compound & space group & case & functional & remark & result & observed \\
\hline
Pt7Rh9Ta4 & Pm, No. 6 & - & r²SCAN & - & formation energy from the elements -0.49 eV/atom & - \\
(100) Ga3PtNi2 surface & P2_12_12_1, No. 19 & without spin polarization & r²SCAN & - & workfunction 4.52 eV & - \\
CuGd2TlO4 & P-3m1, No. 164 & - & r2SCAN+U+rVV10 & - & density 8.12 g/cc; formation energy with respect to competing phases 62 meV per atom & - \\
ordered In0.5Ga0.5Te & P6_3mc, No. 186 & - & the study of doping limits (r2SCAN+rVV10, against HSE06's band edges) & - & EF − EV at the p-type doping limit -0.77 eV; EC − EF at the n-type doping limit -0.21 eV & - \\
BiCuO2 & P21/m & - & HSE & - & theoretical min. direct gap 2.47 eV; theoretical Eg (with SOC) 1.99 eV; density 7.50 g/cc; formation energy with respect to competing phases 29 meV per atom & - \\
Hf2BN & Cmcm & (010) surface & r²SCAN & - & E_surf 1.72 J m⁻² & - \\
Hg4Ti5 & I4/mmm, No. 139 & - & r²SCAN & the magnetic order is undecided & magnetization M 0.00 μ_B/atom & - \\
V2Pt & Cmcm & - & r²SCAN & - & density 11.69 g/cc; formation energy with respect to competing phases 127 meV per atom; atomization energy per atom 5.43 eV/atom; Fermi-level density of states 0.62 per eV per atom & - \\
(10-10) beta-gallium germanium telluride surface & - & - & r2SCAN+D4 & - & E_surf 0.64 J m⁻² & - \\
Lu2ThC5N10 & Pmmm, No. 47 & - & r²SCAN & - & V/N 15.4 Å3/atom & - \\
Sn2IrCa & Immm, No. 71 & - & rev-vdW-DF2 & - & magnetization M 0.00 μ_B/atom & - \\
NiCo5Ta2 & Amm2, No. 38 & - & r²SCAN & - & formation energy with respect to competing phases 10 meV per atom; Fermi-level density of states 0.34 per eV per atom & - \\
Zr16Au17In15 & I-43m & - & r²SCAN & - & density 10.04 g/cc; formation energy with respect to competing phases 33 meV per atom; atomization energy per atom 4.44 eV/atom; Fermi-level density of states 0.41 per eV per atom & - \\
MoMn4N5 & I4/m, No. 87 & neutral N vacancy defect (Vac_N), N-rich & r²SCAN & - & ΔEf 0.55 eV & - \\
ordered Ba1.5Sr1.5ScIrO6 & R32, No. 155 & - & HSE & - & theoretical band gap Eg 3.67 eV & - \\
ordered LiMg0.25Zn2.75In5Te2Se9 & C2, No. 5 & neutral Te vacancy defect (Vac_Te) & r2SCAN+rVV10 & - & change in net magnetic moment per vacancy 0.00 μ_B & - \\
AlNiCo5W & P4/mmm, No. 123 & - & r²SCAN & - & formation energy from the elements -0.05 eV/atom & - \\
Bi2Sr & P4/mmm, No. 123 & without spin polarization & r2SCAN+rVV10 & - & formation energy from the elements -0.64 eV/atom & - \\
Pt3Zn10O16 & Pmmm, No. 47 & - & HSE & - & formation energy from the elements -1.14 eV/atom & - \\
V2IrGaO8 & Cm, No. 8 & - & r2SCAN+U & - & formation energy from the elements -1.94 eV/atom & - \\
CrLaSi2 & Cmcm, No. 63 & - & r²SCAN & - & compression modulus 89 GPa & - \\
ZrAlF7 & Cmme, No. 67 & - & r²SCAN & - & V/N 11.4 Å3/atom & - \\
silver(I) metaphosphate & C2/c, No. 15 & - & r²SCAN & - & rigidity modulus 15 GPa; Young's modulus 41 GPa & - \\
Al5Sc3O12 & Ia-3d, No. 230 & - & DD-RSH-CAM & - & theoretical lowest direct band-to-band transition energy minus band gap in DD-RSH-CAM 0.04 eV & - \\
(210) NiV6Ge surface & Pm-3, No. 200 & - & GGA-PBEsol & - & E_surf 2.75 J m⁻² & - \\
Ir3InTe2S3 & P2_12_12_1, No. 19 & - & HSE & - & theoretical band gap Eg 0.49 eV & - \\
iron monoaluminide & Imma, No. 74 & - & r²SCAN & - & V/N 12.8 Å3/atom & FeAl (Pm-3m): volume = 12.32 Å³/atom (diffraction) \\
(211) Os4Mn3Si surface & Im-3m, No. 229 & - & r²SCAN & - & E_surf 3.03 J m⁻² & - \\
SrCuN & P4/mmm & - & HSE & - & theoretical band gap Eg 0.00 eV & - \\
BaAg2SiSe4 & I-42m & - & r²SCAN & - & magnetization M 0.00 μ_B/atom & - \\
(001) thallous tungstate surface & C2, No. 5 & - & r2SCAN+rVV10 & - & valence band maximum below the vacuum level 5.59 eV & - \\
Ga6In9TlK2O24 & P-3m1, No. 164 & - & HSE & - & theoretical band gap Eg 2.10 eV & - \\